{"compound": "orthorhombic Ag₈GeS₆", "system": "structure relaxed at the r²SCAN level", "method": "DD-r2SCANH with spin-orbit coupling", "theoretical band gap E_g [eV]": 1.68, "experiment": "band gap = 1.4 eV (single crystal)"}
{"compound": "anti-ReO3 Cu₃N", "system": "structure relaxed at the r²SCAN level", "method": "CAM-B3LYP", "theoretical band gap E_g [eV]": 3.40, "experiment": "optical gap = 1.92 eV (anti-ReO3, UV-vis absorption)"}
{"compound": "KY(TeO3)2", "space_group": "Pnma", "system": "on the r2SCAN structure", "method": "G0W0 from r2SCAN", "theoretical band gap E_g [eV]": 5.30}
{"compound": "CCsNS", "space_group": "No. 62", "method": "PBE0", "theoretical band gap E_g [eV]": 6.17}
{"compound": "YCl3", "space_group": "C2/m", "method": "r2SCAN0", "theoretical band gap E_g [eV]": 7.31}
{"compound": "tetragonal BaMoO₄", "system": "structure relaxed at the r²SCAN level", "method": "G0W0 from r2SCAN, plus r2SCAN's shift by spin-orbit coupling", "theoretical band gap E_g [eV]": 6.60, "experiment": "optical gap = 4.5 eV (scheelite, powder, ball-milled 5 h at 500 rpm, crystallite size 24 nm, UV-Vis absorption)"}
{"compound": "KYbW2O8", "space_group": "C2/c", "method": "rev-vdW-DF2", "theoretical band gap E_g [eV]": 0.00}
{"compound": "CdCsDySe₃", "space_group": "No. 63", "method": "r2SCAN+D4", "remark": "4f levels left out", "theoretical band gap E_g [eV]": 2.69, "experiment": "band gap = 2.51 eV (single crystal, (001) face)"}
{"compound": "TaCl5", "space_group": "C2/m", "method": "revPBE", "remark": "it relaxed far from the starting structure", "theoretical band gap E_g [eV]": 2.94}
{"compound": "CdCr₂Se₄ spinel", "method": "MS2", "theoretical band gap E_g [eV]": 0.77, "experiment": "band gap = 1.16 eV (20 K)"}
{"compound": "tetragonal KO₂", "method": "PBEsol", "theoretical band gap E_g [eV]": 0.00}
{"compound": "BaCuFTe", "space_group": "No. 129", "system": "structure relaxed at the r²SCAN level", "method": "DD-r2SCANH with spin-orbit coupling", "theoretical band gap E_g [eV]": 2.07, "experiment": "band gap = 2.3 eV"}